{"formula": "GaAlAsSb", "sg": "P3m1", "case": "(11-20) surface, 8.4 Å film", "xc": "HSE06@PBE", "calculated energy band gap [eV]": 1.6}
{"formula": "monoclinic ordered Ge0.25Si0.75O2", "sg": "C2", "case": "neutral silicon vacancy (site 2 of 2), calculated in a cell of 24 atoms", "xc": "LDA", "net spin magnetization integrated over the cell [Bohr magnetons]": 4, "max. atomic spin moment ms [Bohr magnetons]": 0.599}
{"formula": "C54 titanium disilicide", "sg": "Fddd", "case": "(001) surface, 6.4 Å thin film", "xc": "PBEsol", "work function [eV]": 3.8, "experimental value": "TiSi2 (Fddd): work function 4.1 eV"}
{"formula": "rutile stannic oxide", "sg": "P4_2/mnm", "case": "neutral oxygen interstitial, calculated in a cell of 24 atoms", "xc": "HSE06@PBE", "calculated largest gap near EF [eV]": 2.382, "calculated energy gap between occupied and unoccupied states [eV]": 2.382, "experimental value": "undoped SnO2 (P42/mnm): band gap 3.5 eV (approximate)"}
{"formula": "orthorhombic TaWN2", "sg": "Pmm2", "case": "carbon incorporated on the nitrogen sublattice (next to 4 Ta and 2 W), 1 in every 16 substituted", "xc": "rSCAN", "remark": "doubtful: it includes the strain energy of another functional's geometry", "substitution energy E_sub [eV]": 0.1}
{"formula": "fluorite-type AuIn2", "xc": "r2SCAN", "remark": "doubtful", "mean density of states in a window of roughly ±0.4 eV centred on EF [states/eV per atom]": 0.299}
{"formula": "rhombohedral InSbSeTe2", "sg": "R3m", "case": "two-dimensional crystal, 1 monolayer", "xc": "HSE06", "remark": "doubtful", "E_vac − E_VBM [eV]": 4.8}
{"formula": "TiWSn4", "sg": "Fdd2", "xc": "PET-OMAD-S (machine-learned potential)", "volume per atom [Å³/atom]": 21}
{"formula": "monoclinic CaGa4O7", "sg": "C2/c", "case": "neutral gallium vacancy (site 1 of 2), 24-atom cell, chemical potentials of the pure elements", "xc": "MACE-MPA-0 (machine-learned potential)", "defect formation enthalpy ΔHf [eV]": 9.6}
{"formula": "rhombohedral B2NP", "sg": "R3m", "case": "(11-20) surface, 7.2 Å thin film", "xc": "LDA", "E_vac − E_VBM [eV]": 5.2}
{"formula": "Ag5Pb2O6", "sg": "P-31m", "case": "In substituting for Pb, 1 in 4", "xc": "r2SCAN", "unit-cell edge length a [Å]": 5.895, "length of lattice vector c [Å]": 6.430, "average of the 6 shortest interatomic distances from the doping site [Å]": 2.189, "relative variation of the volume per atom [%]": -2.311}
{"formula": "monoclinic Sr2CN2Cl2", "sg": "C2/m", "case": "(010) surface, 10.6 Å thin film", "xc": "r2SCAN+D4", "remark": "doubtful: it includes the strain energy of another functional's geometry", "γ_surf [J m⁻²]": 0.5}
{"formula": "B3 aluminum antimonide", "xc": "PW91", "volume per atom [Å³/atom]": 30, "experimental value": "volume 28.86 Å³/atom (diffraction)"}
{"formula": "rock-salt PbSe", "sg": "Fm-3m", "case": "Ga substituting for Pb, 1 in 16", "xc": "r2SCAN+rVV10", "remark": "doubtful", "net spin magnetization integrated over the cell [Bohr magnetons]": 0.407, "max. atomic spin moment ms [Bohr magnetons]": 0.099}
{"formula": "w-boron nitride", "case": "neutral nitrogen interstitial, calculated in a cell of 36 atoms", "xc": "r2SCAN+rVV10", "net spin magnetization integrated over the cell [Bohr magnetons]": 1, "max. atomic spin moment ms [Bohr magnetons]": 0.324}
{"formula": "NiPS3", "sg": "C2/m", "case": "neutral C interstitial, 30-atom cell", "xc": "LDA", "net spin magnetization integrated over the cell [Bohr magnetons]": 0.025, "max. atomic spin moment ms [Bohr magnetons]": 0.932}
{"formula": "rhombohedral Mg3Zn3Se5O", "sg": "R3", "case": "neutral zinc vacancy (site 2 of 3), calculated in a cell of 24 atoms", "xc": "PBE+D3", "remark": "doubtful", "calculated largest gap near EF [eV]": 1.777}
{"formula": "KLaPdO3", "sg": "C2/m", "case": "(100) surface, 13.0 Å film", "xc": "PBE0@PBE", "electron affinity χ [eV]": 1.8}
{"formula": "naumannite (silver(I) selenide)", "case": "(100) surface, 9.0 Å thin film", "xc": "PBEsol", "E_vac − E_VBM [eV]": 5.4}
{"formula": "rhombohedral RuCo3Si4", "sg": "R3", "case": "aluminum incorporated on the silicon sublattice (next to 6 Co, 1 Ru and 6 Si), x_Al = 25%", "xc": "PBE", "mean density of states in a window of roughly ±0.4 eV centred on EF [states/eV per atom]": 0.587, "spin polarisation of the electronic states near the Fermi level [%]": -21.28, "net spin magnetization integrated over the cell [Bohr magnetons]": 1.553, "max. atomic spin moment ms [Bohr magnetons]": 0.484}
{"formula": "AlIn5P2As3Sb", "sg": "P1", "xc": "PBE", "volume per atom [Å³/atom]": 28}
{"formula": "monoclinic ordered HgSe0.2Te0.8", "sg": "Cm", "xc": "Stillinger-Weber (force field)", "lowest q = 0 optical phonon frequency ν_opt (minus sign if imaginary) [cm^-1]": 41.30}
{"formula": "PtPdSe2TeS", "case": "two-dimensional crystal", "xc": "MS2", "remark": "doubtful", "electron affinity χ [eV]": 3.8}
{"formula": "AlB2-type zirconium diboride", "case": "(11-20) surface, 6.3 Å thin film", "xc": "r2SCAN", "mean distance to the closest neighbouring atom [Å]": 2.001, "slab thickness between the outermost nuclei [Å]": 4.936, "smallest interatomic separation [Å]": 1.733}
{"formula": "BiSbTe3", "sg": "C2/m", "case": "sheet, 2 layers", "xc": "r2SCAN+D4", "E_vac − E_VBM [eV]": 4.9}
{"formula": "Ta2WCN2", "sg": "Pm", "xc": "PBEsol", "volume per atom [Å³/atom]": 11}
{"formula": "rhombohedral AgAl", "sg": "R-3m", "case": "neutral silver-on-aluminum antisite defect, calculated in a cell of 32 atoms", "xc": "LDA", "mean density of states in a window of roughly ±0.4 eV centred on EF [states/eV per atom]": 0.333}
{"formula": "rhombohedral NaInF4", "sg": "R-3m", "case": "(11-20) surface, 7.8 Å thin film", "xc": "PBE", "E_vac − E_VBM [eV]": 8.1}
{"formula": "rhombohedral Sn4As3", "sg": "R-3m", "case": "antimony incorporated on the arsenic sublattice (site 1 of 2), 1 in every 12 substituted", "xc": "optB88-vdW", "remark": "doubtful: it includes the strain energy of another functional's geometry", "substitution energy E_sub [eV]": 0.2}
{"formula": "Sn3N4", "sg": "I41/amd", "case": "In substituting for Sn (6-fold site), 1 in 12", "xc": "B3LYP", "remark": "doubtful: a missing or small moment may come from starting with too little spin, or none", "net spin magnetization integrated over the cell [Bohr magnetons]": 0.002, "max. atomic spin moment ms [Bohr magnetons]": 0.001}
{"formula": "tetragonal PtSi4", "sg": "P4/nbm", "case": "(101) surface, 3.6 Å thin film", "xc": "PBEsol", "work function [eV]": 4.4}
{"formula": "tetragonal HfVO4", "sg": "I4_1md", "case": "(110) surface, 7.1 Å thin film", "xc": "r2SCAN", "E_vac − E_VBM [eV]": 5.2}